Computed values

When Ca7Cd2Se3S6 (P-3m1) is calculated with an optimally tuned hybrid with spin-orbit coupling, the calculated band gap is 2.34 eV.

When the potassium tantalum niobium oxide K3TaNb2O9 (P3m1) is calculated with HSE06 hybrid DFT, the calculated band gap is 3.76 eV.

When the copper tantalum sulfide CuTaS3 (Pnma) is calculated with HSE06 hybrid DFT, the calculated band gap is 1.15 eV. In the lab, it shows an optical gap of 1.0 eV (roughly, at an unstated temperature, by diffuse reflectance, on a powder).

We ran r2SCAN+rVV10 on the iridium arsenide Ir2As (Fm-3m) and found that its calculated band gap is 0.00 eV.

We ran r2SCAN meta-GGA on Rh2Ge3O9 (C2/c) and found that its calculated band gap is 1.37 eV.

When Ga16CON14 (P-4m2) is calculated with r2SCANh, the calculated band gap is 2.22 eV.

When Li2(NH3)Te (P3m1) is calculated with G0W0 with spin-orbit coupling, the calculated band gap is 4.28 eV.

When the sodium tantalum nitride Na3Ta8N12 (P-31m) is calculated with r2SCAN meta-GGA, the calculated band gap is 0.00 eV.

We ran HSE06 hybrid DFT on the radium zirconium oxide RaZrO3 (Pm-3m) and found that its calculated band gap is 4.68 eV.

We ran r2SCAN+rVV10 on ordered Mg0.75Cd0.25S (Pmn21) and found that its calculated band gap is 3.38 eV.

We ran r2SCAN+U on CaMnGeO5 (C2/c) and found that its calculated band gap is 1.91 eV.

When Lu3AlO6 (Cmc21) is calculated with HSE06 hybrid DFT, the calculated band gap is 5.73 eV.

When VO(AsO4) (vanadyl arsenate) (P4/n) is calculated with HSE06 hybrid DFT, the calculated band gap is 3.61 eV.

When Cd4Te3S (R3m) is calculated with r2SCAN+rVV10, the calculated band gap is 0.64 eV.

We ran HSE06 hybrid DFT on rocksalt magnesium monosulfide (Fm-3m) and found that its calculated band gap is 3.83 eV.

We ran HSE06 hybrid DFT on Al2SeO6 (P42/mnm) and found that its calculated band gap is 3.49 eV.

When LuO(OH) (lutetium oxide hydroxide) (Pmn21) is calculated with HSE06 hybrid DFT, the calculated band gap is 6.30 eV.

When the gallium aluminum antimonide GaAl6Sb7 (I-4m2) is calculated with HSE06 with spin-orbit coupling, the calculated band gap is 1.36 eV.

We ran HSE06 hybrid DFT on the magnesium scandium aluminum oxide MgSc4Al6O16 (C2) and found that its calculated band gap is 5.46 eV.

We ran r2SCAN+rVV10 on the cesium scandium oxide CsScO2 (R-3m) and found that its calculated band gap is 2.70 eV.

When 4H-indium mononitride is calculated with HSE06 hybrid DFT, the calculated band gap is 0.59 eV. When InN (wurtzite, P63mc) is measured, the band gap is 0.7 eV (298 K, approximate).

We ran HSEsol on ZnAl2S4 (zinc aluminum sulfide) (Fd-3m) and found that its calculated band gap is 3.36 eV. Measurements on ZnAl2S4 (Fd-3m) find a band gap of 3.5 eV (single crystal, 300 K, optical absorption edge).

We ran HSE06 with spin-orbit coupling on Se8S (C2) and found that its calculated band gap is 1.99 eV.

When the silver indium fluoride Ag3InF6 (P42/mcm) is calculated with HSE06 hybrid DFT, the calculated band gap is 2.26 eV.